Cd₃Zn₃Se₅Te (space group P3m1) by r²SCAN (remark: doubtful: two programs disagree under PBEsol) → directional harmonic mean hole mass ⟨1/mh*⟩⁻¹ 0.312 mₑ
ordered Cd₀.₁₂₅Hg₀.₈₇₅Te (space group C2/m), external pressure of 1 GPa by PET-MAD-S 1.6 (machine-learned potential) → mean atomic volume 29.1 Å3/atom
Fe2CoGe (space group F-43m), -1% uniaxial strain along [001] by r²SCAN (remark: doubtful: the reference from which the result counts may be unsound) → E_strained − E_unstrained -0.974 meV atom⁻¹
WPd₃Rh₅ (space group Imm2) by HSE → calculated energy band gap 0.00 eV
Ni₂AuZn (space group P4/mmm), external pressure of 5 GPa by HISS (remark: doubtful: the cell isn't fully relaxed) → net magnetization 0.50 μ_B/atom
Ba2CN2H2 (space group P-3m1) by rev-vdW-DF2 → calculated energy band gap 2.81 eV
NaCNS (space group Pbcm) by CHGNet 0.3.0 (machine-learned potential) → mean atomic volume 20.7 Å3/atom; vs observed: NaCNS (Pnma): volume = 19.36 Å³/atom (diffraction)
Sr₂HfBiO₆ (space group P2₁/c) by BLYP → average DOS within approximately ±0.4 eV of the Fermi level 0.216 states/eV per atom